First-principles data

r2SCAN+rVV10 gives triclinic Al1 Cu1 Mg3 Te5 in No. 1 a shear modulus of 17 GPa and a Young's modulus of 45 GPa.
DFT-r2SCAN gives Na3Sr2SbO6 in Fddd a shear modulus of 51 GPa and a Young's modulus of 128 GPa.
r2SCAN+rVV10 gives triclinic Ag2 F30 Hg4 Ni3 in No. 2 a shear modulus of 11 GPa and a Young's modulus of 31 GPa.
r2SCAN+rVV10 predicts that orthorhombic In4 Mg1 N4 O1 in No. 31 has a shear modulus of 50 GPa and a Young's modulus of 134 GPa.
DFT-r2SCAN gives post-perovskite CaRhO$_3$ a shear modulus of 85 GPa and a Young's modulus of 219 GPa.
r2SCAN+rVV10 predicts that hexagonal Cs1 Nd3 Te4 in No. 194 has a shear modulus of 17 GPa and a Young's modulus of 46 GPa.
DFT-r2SCAN predicts that thortveitite (Sc$_2$Si$_2$O$_7$) has a shear modulus of 78 GPa and a Young's modulus of 204 GPa. Experimentally, it has a Young's modulus of 229 GPa (beta (type C), ceramic, 300 K, nanoindentation).
DFT-r2SCAN gives orthorhombic perovskite LaYO$_3$ a shear modulus of 65 GPa and a Young's modulus of 170 GPa.
r2SCAN+rVV10 predicts that orthorhombic Mg1 Sb4 Sc4 Te1 in No. 71 has a shear modulus of 38 GPa and a Young's modulus of 97 GPa.
DFT-r2SCAN gives Ni5AlSe in P4/mmm a shear modulus of 64 GPa and a Young's modulus of 171 GPa.
r2SCAN+rVV10 predicts that Pr2ZrS5 in Pnma has a shear modulus of 43 GPa and a Young's modulus of 111 GPa.
r2SCAN+rVV10 gives trigonal Ge40 Sb7 in No. 157 a shear modulus of 36 GPa and a Young's modulus of 91 GPa.
r2SCAN+rVV10 gives Mg8Hg7TcSe8S8 in R3m a shear modulus of 15 GPa and a Young's modulus of 40 GPa.
DFT-r2SCAN gives V6TcRu in I4/mmm a shear modulus of 103 GPa and a Young's modulus of 271 GPa.
DFT-r2SCAN gives rhombohedral Na1 O3 Sb1 in No. 167 a shear modulus of 86 GPa and a Young's modulus of 218 GPa.
DFT-r2SCAN predicts that hexagonal Mg1 S2 Ti1 in No. 194 has a shear modulus of 72 GPa and a Young's modulus of 166 GPa.